DFT results

With GGA-PBEsol, we obtain for trigonal Zr2TiGe2C2 in P-3m1, #164 a density of 6.38 g/cm³, an energy above competing phases of 117 meV/atom and a states at Fermi level of 0.24 per eV per atom. Calculations on orthorhombic SrCdSiSe4 in Ama2, #40 with r²SCAN yield a formation energy of -1.2 eV per atom. With r2SCAN+rVV10, we obtain for Na6Li6MgO7 in R-3 a density of 2.31 g/cm³, an energy above competing phases of 168 meV/atom and a cohesive energy of 3.57 eV/atom. Calculations on cubic PrMgCo4 in F-43m, #216 with r²SCAN (remark: 4f moments left out) yield a magnetic moment of 0.9 μB per atom. Calculations on CoNi2Cu4 in R-3m with r²SCAN yield a formation energy of 0.0 eV per atom. Measurements on SbSI (Pnma) find a volume of 29.73 Å³/atom (diffraction). With r2SCAN+rVV10, we obtain for paraelectric SbSI in Pnma a volume of 30 Å³ per atom. With HSE, we obtain for rhombohedral KBiO3 in R-3, #148 a magnetic moment of 0.0 μB per atom. Experimentally, Fe3Pd (Pm-3m) has a volume of 13.91 Å³/atom (diffraction). With r²SCAN, we obtain for tetragonal Fe3Pd in P4/nmm, #129 a volume of 13 Å³ per atom. With r²SCAN, we obtain for the (10-13) face of hexagonal LaNi4B in P6/mmm, #191 (non-spin-polarized) a surface energy of 1.8 J/m². With r2SCAN+rVV10, we obtain for monoclinic Cs6ScSb3 in P21/m, #11 a volume of 46 Å³ per atom. Calculations on tetragonal Rb2MgSnSe4 in I-42m, #121 with r2SCAN+rVV10 yield a theoretical band gap of 2.5 eV. With r2SCAN+rVV10, we obtain for monoclinic K3Bi2SbSe6 in C2/m, #12 a theoretical band gap of 1.1 eV. Calculations on orthorhombic Li12Ca6PbSi5S24 in P222, #16 with HSE yield a theoretical band gap of 2.7 eV. Calculations on the (001) face of tetragonal AgAu2NbTe4 in P-42m, #111 with r2SCAN+rVV10 yield an ionization energy of 4.2 eV. With r²SCAN, we obtain for monoclinic PbGaF7 in P21, #4 a formation energy of -2.4 eV per atom. With r2SCAN+U, we obtain for monoclinic Sr2HfTiO6 in P21/c, #14 a magnetic moment of 0.0 μB per atom.